PET-OMat-S+D3(BJ) (machine-learned potential) run on BaCu2PI (space group I4mm) finished: ΔHf = -0.69 eV atom⁻¹
r2SCAN+D3(BJ) run on Ca2TlTaO6 (space group P4/mmm) (remark: without LO-TO splitting) finished: maximum zone-center phonon frequency (no LO-TO splitting) = 837 1/cm
MACE-MPA-0 (machine-learned potential) run on Co2Pd (space group P-3m1), (0001)-plane biaxial strain: -0.75% finished: total energy per atom referenced to zero strain = 1.826 meV/atom, mean biaxial stress (tension positive) = -3.154 GPa
DFT-PBE run on CaMg2As2 (space group P-3m1) finished: volumetric mass density = 3.340 g/cm³, ⟨dNN⟩ = 2.749 angstrom, unit-cell parameter a = 4.378 angstrom, lattice constant c = 7.146 angstrom, mean distance between the arsenic site and the 7 closest atoms = 2.859 angstrom [experiment: density = 3.4 g/cm³ (Al2CaSi2 type, X-ray density), a = 4.34, c = 7.13 Å (diffraction)]
PBE+D3(BJ) run on Laves phase KBi2, (001)-plane biaxial strain: +3.6% (remark: doubtful) finished: near-Fermi-level density of states (DOS, window half-width ≈ 0.2 eV) = 0.590 states/eV per atom
SevenNet-0 (machine-learned potential) run on ordered InGa0.5Al0.5Se3 (space group P-6m2) finished: single-crystal elastic constant C44 = 17.94 GPa
DFT-PBE run on ordered Sn0.0625Si0.25Ge0.6875 (space group Pm), (010)-plane biaxial strain: -1% finished: volume = 23.4 A^3/atom
DFT-PBE run on ordered In0.5AlGa0.5S3 (space group Cm) finished: mean distance between the S site and its first-shell neighbors = 2.313 angstrom